With sX-LDA, we obtain for orthorhombic YSc2InN4 (Cmmm) an average electron effective mass of 0.33 m0.
Calculations on tetragonal AgCu2AlO4 (I-42m) with GGA-PBEsol yield a computed energy band gap of 0.0 eV.
With PET-MAD-S 1.6 (machine-learned potential), we obtain for monoclinic InGa2NSb2 (Cm) a lowest q = 0 optical phonon frequency ν_opt (minus sign if imaginary) of 49.09 1/cm.
Calculations on cubic MgTiRhAl (F-43m) with PBEsol+DMFT yield a computed energy band gap of 0.6 eV.
Measurements on CdCN2 (R-3m) find a volume of 13.10 Å³/atom (diffraction). Calculations on CdCN2 (R-3m) with HSE yield a volume of 13 Å3/atom.
With BEEF-vdW, we obtain for hexagonal Ba2Ir (P63mc) a ΔH_f of -0.2 eV atom⁻¹.
With r²SCAN, we obtain for orthorhombic LaCo3Pd2 (Cmmm) (remark: without LO-TO splitting) a highest phonon wavenumber at q = 0 (without LO–TO splitting) of 284 1/cm.
Calculations on MgGaAlO4 (Imma) with optB88-vdW (remark: doubtful: it includes the strain energy of another functional's geometry) yield a ΔH_f of -2.8 eV atom⁻¹.
Calculations on monoclinic BaGeAs2O8 (C2/m) (biaxial ε_∥ = -1%, (001) plane) with HSE06+BSE yield a ground-state direct-exciton binding energy of 0.721 eV, a first bright exciton energy E_X of 4.562 eV and a refractive index at 589 nm including excitonic effects of 1.846.
Measurements on SrS (Fm-3m) find a volume of 27.26 Å³/atom (diffraction). With PET-OMAD-S (machine-learned potential), we obtain for rock-salt SrS (Fm-3m) a volume of 27 Å3/atom.
With MACE-MPA-0 (machine-learned potential), we obtain for orthorhombic Na2Pd3O4 (Immm) ([001] axis strained uniaxially by -2%) a lowest q = 0 optical phonon frequency ν_opt (minus sign if imaginary) of 78.15 1/cm.
With DFT-LDA, we obtain for trigonal Ta4NbCN4 (P3m1) (remark: doubtful: it includes the strain energy of another functional's geometry) a ΔH_f of -1.3 eV atom⁻¹.
With GGA-PBEsol, we obtain for tetragonal K2CdSnS4 (I-42m) a lowest q = 0 optical phonon frequency ν_opt (minus sign if imaginary) of 66.81 1/cm, an average electronic part of the relative permittivity of 5.138, a polarization-averaged long-wavelength refractive index of 2.267 and a birefringence n_∥ − n_⊥ relative to the optic axis of 0.310.
Calculations on trigonal CdBe5S4Te2 (P3m1) with r²SCANh yield a volume of 19 Å3/atom.
With HSE, we obtain for orthorhombic Sc2ZrN3 (Immm) a density of electronic states g(E) within roughly 0.2 eV on either side of the Fermi level of 0.157 states/eV per atom, a VRH shear modulus G of 181.0 GPa, a polycrystalline Young's modulus (Hill) of 432.7 GPa, a Hill-averaged Poisson ratio of 0.195, an isotropic aggregate V_P of 9.418 km s⁻¹ and a v_t (polycrystal) of 5.795 km s⁻¹.
With evGW0@r²SCAN, we obtain for tetragonal InAl3P4 (P-4m2) (external pressure of 0.5 GPa) a computed energy band gap of 2.4 eV.
As measured, unstrained CaO (cF8, Fm-3m) has a = 4.8 Å. As measured, unstrained CaO (cubic, Fm-3m) has a density of 3300 kg/m³ (293 K). With r²SCAN, we obtain for rock-salt CaO (Fm-3m) (-3% biaxial strain in the (111) plane) a cell length a of 4.742 Å, a mass per unit volume of 3.498 g/cc, a mean nearest-neighbour distance of 2.371 Å, a minimum distance from Ca to its nearest neighbors of 2.371 Å, a longest Ca–neighbour distance in the first coordination sphere of 2.371 Å and a strain component in the direction normal to (111) of 1.757 %.
With GGA-PBEsol, we obtain for monoclinic SrAu2GeS2Se2 (C2) (remark: doubtful) an average electronic part of the relative permittivity of 7.836 and a polarization-averaged long-wavelength refractive index of 2.799.
With PBEsol+D3, we obtain for rhombohedral Mg3Cd4S5Se2 (R3m) (fixed Mg3Zn4S5Se2 cell) a computed lowest direct bandgap of 2.057 eV.
With r²SCAN, we obtain for triclinic NaAlSnTeSe3 (P1) (external pressure of 2 GPa) a static dielectric constant κ of 9.
With GGA-PBEsol, we obtain for monoclinic Hg2Ag3 (C2/m) (remark: without LO-TO splitting) a highest phonon wavenumber at q = 0 (without LO–TO splitting) of 130 1/cm.
Calculations on tetragonal scheelite BiVO4 (I41/a) (+1% uniaxial strain along [001]) with evGW0@r²SCAN yield a computed lowest direct bandgap of 3.861 eV.
Calculations on ScTiAg2 (Pmma) with GGA-PBEsol yield a volume of 18 Å3/atom.
Calculations on In4GeS3 (I4/mmm) with GGA-PBEsol yield a volume of 22 Å3/atom.
Calculations on cubic Sr2LuPO6 (Fm-3m) with r²SCAN0 yield a computed lowest direct bandgap of 7.894 eV.
With r²SCAN, we obtain for MgCdZnS3 (R3m) (-2% uniaxial strain along [11-20]) a computed energy band gap of 2.2 eV.
With HSE, we obtain for cubic In4P3As (P-43m) (fixed In4P3Sb cell) a computed lowest direct bandgap of 0.811 eV.
Calculations on rhombohedral Mg2Co3Ga (R-3m) (biaxial ε_∥ = +2%, (0001) plane) with GGA-PBEsol yield a net magnetic moment μ of 0.6 μB/atom.
Calculations on orthorhombic Y2ZnSi (Amm2) with HSE yield a volume of 23 Å3/atom.
Calculations on orthorhombic SrCa2O3 (Immm) with SevenNet-0 (machine-learned potential) yield a volume of 16 Å3/atom.
Calculations on hexagonal Ta4SnC2As (P-6m2) with MACE-MPA-0 (machine-learned potential) yield a volume of 15 Å3/atom.
As measured, Ca3SiO5 (phase not stated) has a formation enthalpy of -2929.2 kJ/mol, or -3.3732 eV/atom (single crystal, 298 K). Calculations on cubic Ca3SiO5 (P-43m) with MACE-MPA-0+D3(BJ) (machine-learned potential) yield a ΔH_f of -3.2 eV atom⁻¹.